{"formula": "Mg4CdTe5", "sg": "I-4m2", "xc": "r²SCAN", "remark": "without LO-TO splitting", "highest Γ-point phonon frequency [cm^-1]": 284}
{"formula": "Sr2InTaO6", "sg": "#12", "xc": "GGA-PBEsol", "remark": "without LO-TO splitting", "highest Γ-point phonon frequency [cm^-1]": 804}
{"formula": "ordered Sn0.5Ge0.5O2", "sg": "#119", "case": "at 10 GPa", "xc": "GGA-PBEsol", "remark": "without LO-TO splitting", "highest Γ-point phonon frequency [cm^-1]": 848}
{"formula": "Ca2SF2", "sg": "#164", "case": "+4.5% shear deformation between [0001] and [1-100]", "xc": "HSE", "remark": "without LO-TO splitting", "highest Γ-point phonon frequency [cm^-1]": 334}
{"formula": "L12 TiPt3", "sg": "Pm-3m", "case": "+1% uniaxial strain along [111]", "xc": "GGA-PBEsol", "remark": "without LO-TO splitting", "highest Γ-point phonon frequency [cm^-1]": 179}
{"formula": "chalcopyrite ZnSiAs2", "case": "at 1.5 GPa", "xc": "r²SCAN", "remark": "without LO-TO splitting", "highest Γ-point phonon frequency [cm^-1]": 405}
{"formula": "Si7C", "sg": "#25", "case": "-1.2% strain applied along the [010] axis", "xc": "GGA-PBEsol", "remark": "without LO-TO splitting", "highest Γ-point phonon frequency [cm^-1]": 706}
{"formula": "Zn2Ga2Sn2Sb5As", "sg": "C2", "xc": "GGA-PBEsol", "remark": "without LO-TO splitting", "highest Γ-point phonon frequency [cm^-1]": 216}
{"formula": "ordered Hg0.25Zn0.75S", "sg": "#8", "case": "at 0.5 GPa", "xc": "r²SCAN", "remark": "without LO-TO splitting", "highest Γ-point phonon frequency [cm^-1]": 335}
{"formula": "Rb2CsNbS4", "sg": "#121", "xc": "GGA-PBEsol", "remark": "without LO-TO splitting", "highest Γ-point phonon frequency [cm^-1]": 423}
{"formula": "alpha-KHF2", "xc": "r²SCAN", "remark": "without LO-TO splitting", "highest Γ-point phonon frequency [cm^-1]": 1368, "experiment": "highest zone-centre phonon = 1450 cm⁻¹ (infrared absorption between 90 and 293 K)"}
{"formula": "MgV2O6", "sg": "#12", "case": "-2.4% strain applied along the [100] axis", "xc": "GGA-PBEsol", "remark": "doubtful: a label or description may not fit the structure that was computed; without LO-TO splitting", "highest Γ-point phonon frequency [cm^-1]": 996, "experiment": "unstrained MgV2O6 (C2/m): highest zone-centre phonon = 925 cm⁻¹ (powder, Raman)"}